Calculated properties

Ca(OH)F [P213, No. 198], gap: HSE06, wavelength: 193, thickness: 500 by r2SCAN with independent particles and HSE06's gap, at 193 nm => refractive index at 193 nm (for photon energies below the direct gap) 1.67, birefringence at 193 nm (if below the direct band gap) 0.000
SrNb2Se4 [Pmn21, No. 31] by r2SCAN+rVV10 => ΔHf -1.35 eV/atom
KBiF4 [P21/m, No. 11] by HSE06 => computed band-gap energy 6.20 eV
boron phosphide [R3m, No. 160] by r2SCAN => computed band-gap energy 1.46 eV [experimental value: BP (F-43m): band gap 2.0 eV (300 K)]
KInTe2 [I4/mcm, No. 140] by an optimally tuned hybrid (PBE-based) => tuned short-range exact-exchange mixing parameter 32.8 %, Wannier spread Ω of the orbital used for tuning 2.90 Å²
Ba2AgPS [P63/mmc, No. 194], gap: HSE06, wavelength: 589, thickness: 500 by r2SCAN with independent particles and HSE06's gap, where absorption reaches 1 per μm (remark: by direct transitions alone, 0.35 eV above the indirect gap) => photon energy at α = 1 × 10⁴ cm⁻¹ 1.52 eV
SrBi2Te4 [R-3m] by r2SCAN with spin-orbit coupling => E_inv (r2SCAN, negative for inverted bands) 0.01 eV
BiCdO2I [P21/m] by r2SCAN+D4 => cell volume per atom 22.2 Å³ per atom
La2YbPb [P4/mmm, No. 123] by r2SCAN => mass density 8.55 g cm⁻³, energy relative to competing phases 73 meV per atom, cohesive energy Ec 3.64 eV/atom, N(EF) 1.13 per eV per atom
BiTaMo2S6 [C2/m] by optB86b-vdW => cell volume per atom 20.1 Å³ per atom
Ca3ErGa2 [Pmc21, No. 26] by r2SCAN => ΔHf -0.44 eV/atom
Ti2In5 [Cmmm, No. 65] by r2SCAN => net magnetization 0.00 Bohr magnetons per atom
KAlS2 [R-3m, No. 166] by r2SCAN => net magnetization 0.00 Bohr magnetons per atom
Pd5InS [P4/mmm, No. 123] by r2SCAN => ΔHf -0.42 eV/atom
lithium chloride [Pnma, No. 62] by r2SCAN => R(58.4 nm) from TDDFT 5.1 %, R(30.4 nm) from TDDFT 0.16 %, attenuation length at a wavelength of 58.4 nm from time-dependent DFT 15.6 nm, attenuation length at a wavelength of 30.4 nm from time-dependent DFT 524.4 nm, ratio of the absorption depth at 30.4 nm to that at 58.4 nm 33.6
Bi4Te2O9Br2 [P4mm, No. 99] by r2SCAN+rVV10 => ΔHf -1.26 eV/atom
Ti2O3(OH)2·2H2O [C2/m] by r2SCAN+rVV10 => net magnetization 0.00 Bohr magnetons per atom
SrSn2 [R-3m, No. 166] by r2SCAN => computed band-gap energy 0.00 eV
Bi2MgTeO6 [R-3, No. 148] by r2SCAN => ε_inf 5.72, min. optical phonon freq. (Γ point) -195 cm⁻¹, wavenumber of the highest vibrational mode at the Brillouin zone center with TO–LO splitting 588 cm⁻¹
strontium tellurite [Ama2, No. 40] by r2SCAN => net magnetization 0.00 Bohr magnetons per atom
Hf3Cl10 [P-1, No. 2] by r2SCAN+rVV10 => static dielectric constant κ 6.6
ThSnPo [I4/mmm, No. 139] by linear response in PBEsol => electron-phonon coupling constant 0.12
La4Ge3S12 [R3c, No. 161] by r2SCAN+rVV10 => ΔHf -1.58 eV/atom
In2PSBr [P3m1, No. 156] by r2SCAN+rVV10 => ΔHf -0.60 eV/atom
Nb5W [Cmmm, No. 65] by anisotropic Eliashberg theory in PBEsol => superconducting transition temperature from anisotropic Eliashberg theory 7.7 K
Zr2MoTc [Fm-3m, No. 225] by r2SCAN => ΔHf -0.13 eV/atom
SrAlSiH [P3m1, No. 156] by PBEsol => refractive index from the PBEsol electronic dielectric constant 3.88, ħω_min of the phonons linking the VBM to the CBM 10.7 meV
HgV2O6 [C2/m] by r2SCAN+rVV10 => computed band-gap energy 2.13 eV
NaCa2BiH2 [Cmcm, No. 63] by r2SCAN => cell volume per atom 22.2 Å³ per atom
Pt2BeSi [Fm-3m] by r2SCAN => net magnetization 0.00 Bohr magnetons per atom
PHF2 [P21/m, No. 11] by BSE on r2SCAN => linear dichroism in P K-edge XAS 1.718 Mb, redshift of the first phosphorus K-edge peak from the conduction band onset by the Bethe-Salpeter equation 4.8 eV
calcium cyanamide [R-3m, No. 166] by GW (G₀W₀@r2SCAN) => computed band-gap energy 5.96 eV